Simulation summary

| Compound | Space group | Case | observed | Functional | Remark | Result |
|---|---|---|---|---|---|---|
| CdMnS2 | R3m | - | - | DFT (LDA) | not the ground state; doubtful: the gap is so narrow that the bands may be inverted | average electron effective mass 0.06 m0 |
| BaSrCa2Ti4O12 | I4/mmm | - | - | DFT-PBE | - | average electron effective mass 0.58 m0 |
| YGaAl2N4 | P3m1 | - | - | WC | - | average electron effective mass 0.23 m0 |
| WP | I41md | - | WP (Pnma): volume 14.39 Å³/atom (diffraction) | DFT-r2SCAN | - | mean atomic volume 14 Å³ per atom |
| TiTa4VC4 | C2/m | +2% biaxial strain in the (001) plane, other dimensions held | - | DFT-PBEsol | - | DOS within ~0.2 eV of EF 0.274 states/eV per atom; strain energy 18.50 meV atom⁻¹; mean biaxial stress (tension positive) 11.97 GPa |
| rock-salt lead(II) telluride | - | - | smallest direct gap 0.32 eV (rocksalt, 300 K, direct) | GW (G0W0@PBE) | - | calculated lowest direct bandgap 0.989 eV |
| HfTi3O8 | Immm | +1.2% biaxial strain in the (001) plane | - | GFN1-xTB (tight binding) | - | calculated energy band gap 1.5 eV |
| AuSn2Sb2 | Aea2 | - | - | revPBE | - | calculated energy band gap 0.0 eV |
| AlBP2 | Pm | - | - | PBE0@PBE | - | calculated lowest direct bandgap 2.028 eV |
| Ti4Si3Ge | Fmmm | - | - | DFT-PBEsol | - | mean atomic volume 14 Å³ per atom |
| KScO2 | R-3m | +3% uniaxial strain along [1-100], other dimensions held | - | PET-MAD-S 1.6 (machine-learned potential) | - | strain energy 8.208 meV atom⁻¹; stress along the uniaxial loading direction (positive for tension) 6.186 GPa |
| PbSnCl6 | R3 | - | - | PBE+D3 | without LO-TO splitting | ω_max(Γ) 277 cm-1 |